{"formula": "(0001) trigonal As₄C₁₆Hf₁₉ surface", "sg": "P-3m1, No. 164", "xc": "r²SCAN+rVV10", "vacuum work function [eV]": 5.82}
{"formula": "(0001) rhombohedral C₂Hf₃Hg₂ surface", "sg": "R-3m, No. 166", "xc": "r2SCAN meta-GGA", "remark": "on (0001), next to Hf", "final-state energy for H₂ dissociation onto adjacent sites (r2SCAN) [eV]": -0.58}
{"formula": "Bi2MgO6", "sg": "I4/m", "xc": "r2SCAN meta-GGA", "volume per atom [A^3/atom]": 15.9}
{"formula": "hexagonal BeO", "sg": "P6₃mc, No. 186", "xc": "HSE06 hybrid DFT", "calculated bandgap [eV]": 9.50, "measured": "BeO (wurtzite, P63mc): band gap = 10.6 eV"}
{"formula": "tetragonal Ba₃O₅Ti", "sg": "P4/ncc, No. 130", "xc": "r2SCAN meta-GGA", "magnetic moment [μB per atom]": 0.00}
{"formula": "cubic Al₂OZr₃", "sg": "P4₁32, No. 213", "xc": "r2SCAN meta-GGA", "magnetic moment [μB per atom]": 0.00}
{"formula": "triclinic HfLu₇O₄₈SbW₁₁", "sg": "P1, No. 1", "xc": "HSE06 hybrid DFT", "calculated bandgap [eV]": 4.99}
{"formula": "(100) monoclinic Pd₂SiZn surface", "sg": "P2₁, No. 4", "xc": "r2SCAN meta-GGA", "vacuum work function [eV]": 4.69}
{"formula": "(211) orthorhombic Ge₁₁Sr₂₀ surface", "sg": "Amm2, No. 38", "xc": "r2SCAN meta-GGA", "surface energy σ [J m-2]": 0.62}
{"formula": "(101) orthorhombic CuLiNiSb₂Zn surface", "sg": "I2₁2₁2₁, No. 24", "xc": "RPBE", "remark": "relaxed again to a volume 8% larger than its try's", "DFT-RPBE adsorption energy E_ads of H [eV]": -0.04}
{"formula": "monoclinic Bi₄S₉Y₂", "sg": "C2/m, No. 12", "xc": "HSE06+D3", "volume per atom [A^3/atom]": 24.7}
{"formula": "trigonal IrNiSb₂", "sg": "P-3m1, No. 164", "xc": "r2SCAN meta-GGA", "ΔEf [eV/atom]": -0.27}
{"formula": "tetragonal BrClPt₂Y₄", "sg": "P4/mmm, No. 123", "xc": "DFT (PBEsol)", "ρ [g/cc]": 7.90, "decomposition energy ΔEd (compound minus competing phases) [meV per atom]": 265, "total density of states (TDOS) at EF [per eV per atom]": 0.76}
{"formula": "orthorhombic AsLaTe", "sg": "Pnma, No. 62", "xc": "r²SCAN+rVV10", "ΔEf [eV/atom]": -1.52}
{"formula": "BaY2SiO3N2", "sg": "Fmmm", "xc": "PBE0", "ΔEf [eV/atom]": -2.50}
{"formula": "(001) tetragonal BiBrO surface", "sg": "P4/nmm, No. 129", "xc": "DFT-LDA", "surface energy σ [J m-2]": 0.10}
{"formula": "MgPt(BO3)2", "sg": "R-3", "xc": "r2SCAN meta-GGA", "ΔEf [eV/atom]": -2.13}
{"formula": "rhombohedral Cu₆F₄₂MnSb₆Si", "sg": "R-3, No. 148", "xc": "r2SCAN meta-GGA", "incompressibility [GPa]": 14}
{"formula": "monoclinic CaLi₄Mo₃O₁₂", "sg": "P2/c, No. 13", "xc": "r2SCAN meta-GGA", "calculated lowest direct bandgap [eV]": 3.46}
{"formula": "monoclinic HfLi₂Te₃", "sg": "C2/m, No. 12", "xc": "r²SCAN+rVV10", "incompressibility [GPa]": 35}
{"formula": "trigonal Al₃N₆Y₈", "sg": "P-3m1, No. 164", "case": "neutral V_Al defect", "xc": "r2SCAN meta-GGA", "vacancy-induced change in total magnetic moment [μ_B]": 0.00}
{"formula": "PbZn(BO3)2", "sg": "P2/c", "xc": "HSE06 hybrid DFT", "calculated bandgap [eV]": 2.30}
{"formula": "monoclinic S₄TiTl₄", "sg": "P2₁/c, No. 14", "case": "start: r²SCAN", "xc": "G0W0 from r²SCAN", "min. Eg^dir (G0W0, r2SCAN start) [eV]": 3.37, "energy of the minimum direct gap above Eg in r²SCAN-based G₀W₀ [eV]": 0.03}
{"formula": "triclinic Li₅Mo₅Se₈Ta", "sg": "P1, No. 1", "xc": "r²SCANh", "calculated bandgap [eV]": 1.83}